Simulation summary

Silicon-site niobium (site 2 of 2) in alpha-SrSiO3 (site fraction 1/6) was studied in HSE06 (remark: doubtful: two programs disagree under PBEsol), where its largest local spin magnetic moment μ_spin equals 0.457 μ_B.
Arsenic-site germanium (site 1 of 2) in Ba8AgAs5 (space group No. 82) (Ge doping level: 10%) was studied in MS1 (remark: doubtful: differences from other cells or methods may come from unequal k-meshes, smearings or other settings), where its largest local spin magnetic moment μ_spin equals 0.257 μ_B.
Platinum-site aluminum (next to 8 Cr and 4 Pt) in Cr5Pt3 (space group No. 65) (site fraction 1/12) was studied in PBEsol (remark: doubtful), where its largest local spin magnetic moment μ_spin equals 2.267 μ_B.
Within PBEsol, a (110) slab of ZrMoO4 (space group No. 141) (film thickness 7.0 Å) (remark: doubtful: two programs disagree under PBEsol) is found to have a largest local spin magnetic moment μ_spin of 1.268 μ_B.
In the lab, MnWO4 (P2/c) shows an ordered moment of 4.42 μB (for Mn). Within optB88-vdW, MnWO4 (space group No. 63) (remark: not the ground state) is found to have a largest local spin magnetic moment μ_spin of 4.521 μ_B.
Within SCAN, a neutral In vacancy (next to 4 P) in In2Al6P5As3 (space group P3m1) (64-atom cell) is found to have a largest local spin magnetic moment μ_spin of 0.322 μ_B.
BaCu3O4 (space group Cmmm) was studied in r2SCAN+D3(BJ), where its largest local spin magnetic moment μ_spin equals 0.567 μ_B.
Within HSEsol, a (10-10) slab of NbMoCo4 (space group No. 164) (film thickness 4.0 Å) (remark: doubtful) is found to have a largest local spin magnetic moment μ_spin of 1.933 μ_B.
Within r2SCAN, Ru2Ir9Co (space group P4/mmm) (remark: doubtful) is found to have a largest local spin magnetic moment μ_spin of 1.881 μ_B.
zircon-type HoVO4 was studied in HISS, where its largest local spin magnetic moment μ_spin equals 3.951 μ_B.
Within AM05, a neutral hydrogen-site vacancy in SrPtH4 (space group No. 71) (periodic cell with 36 atoms) is found to have a largest local spin magnetic moment μ_spin of 0.339 μ_B.
Within r2SCAN, Ca2FePbO6 (space group No. 14) (remark: not the ground state) is found to have a largest local spin magnetic moment μ_spin of 3.249 μ_B.
Within GAM, Mn2HfZr2S8 (space group C2/m) is found to have a largest local spin magnetic moment μ_spin of 4.465 μ_B and an energy relative to the composition-weighted average of Mn2Zr3S8 and Mn2Hf3S8 in their C2/m forms of -2.363 meV atom⁻¹.
Within r2SCAN, Mn2SCl2 (space group No. 12) is found to have a largest local spin magnetic moment μ_spin of 4.464 μ_B.
Within HSE06, Cs4CrSe4 (space group No. 121) is found to have a largest local spin magnetic moment μ_spin of 2.501 μ_B.
A (101) slab of La3Cr2N6 (space group No. 139) (film thickness 11.2 Å) was studied in vdW-DF (remark: doubtful), where its largest local spin magnetic moment μ_spin equals 1.260 μ_B.
Measurements on KMnCl3 (α, Pnma) find an ordered moment of 4.6 μB (for Mn). Within r2SCAN, KMnCl3 (space group I4/mcm) is found to have a largest local spin magnetic moment μ_spin of 4.441 μ_B.
A neutral iodine-site vacancy (next to 2 Ge) in Cs2GeI4 (space group No. 139) (periodic cell with 35 atoms) was studied in HSE06, where its largest local spin magnetic moment μ_spin equals 0.145 μ_B.
Within LDA, the (001) surface of Cs2IrOCl5 (space group Cmcm) (8.6 Å film) is found to have a largest local spin magnetic moment μ_spin of 0.916 μ_B.
SrCaMnO4 (space group I4mm) was studied in PBEsol, where its largest local spin magnetic moment μ_spin equals 2.322 μ_B.
A (100) slab of CaVAs2O8 (space group No. 12) (film thickness 12.0 Å) was studied in EV93, where its largest local spin magnetic moment μ_spin equals 0.172 μ_B.
Within optPBE-vdW, Sc2CuS2Te2O14 (space group No. 2) is found to have a largest local spin magnetic moment μ_spin of 0.612 μ_B.
Si substituting for Bi in Na3Bi (space group P-3c1) (1 in 6) was studied in SCAN+rVV10 (remark: doubtful: differences from other cells or methods may come from unequal k-meshes, smearings or other settings), where its largest local spin magnetic moment μ_spin equals 0.182 μ_B.
A (100) slab of LuCoH3 (space group No. 63) (film thickness 3.5 Å) was studied in HSE06, where its largest local spin magnetic moment μ_spin equals 1.102 μ_B.
Within PBEsol, a (10-10) slab of wurtzite MnSe (film thickness 3.6 Å) (remark: not the ground state) is found to have a largest local spin magnetic moment μ_spin of 4.236 μ_B.
The (11-20) surface of RbNiInCl6 (space group P312) (9.5 Å film) was studied in r2SCAN, where its largest local spin magnetic moment μ_spin equals 1.624 μ_B.
Experimentally, NdN (Fm-3m) has an ordered moment of 2.69 μB (for Nd, powder neutron diffraction). NdN (space group Fm-3m) was studied in HSEsol, where its largest local spin magnetic moment μ_spin equals 2.859 μ_B.
Within AK13, BiCrF6 (space group No. 148) is found to have a largest local spin magnetic moment μ_spin of 2.916 μ_B.
CaMnP2O7 (space group No. 2) was studied in HLE17, where its largest local spin magnetic moment μ_spin equals 4.689 μ_B.
Within HSE06, Ir2HgO6 (space group No. 162) is found to have a largest local spin magnetic moment μ_spin of 1.038 μ_B.
Within PBEsol, thallium-site lead in ErTl (space group No. 221) (site fraction 1/16) (remark: doubtful) is found to have a largest local spin magnetic moment μ_spin of 2.421 μ_B.
As substituting for Sn in Fe2TlSnO6 (space group R3) (1 in 4) was studied in LDA, where its largest local spin magnetic moment μ_spin equals 3.601 μ_B.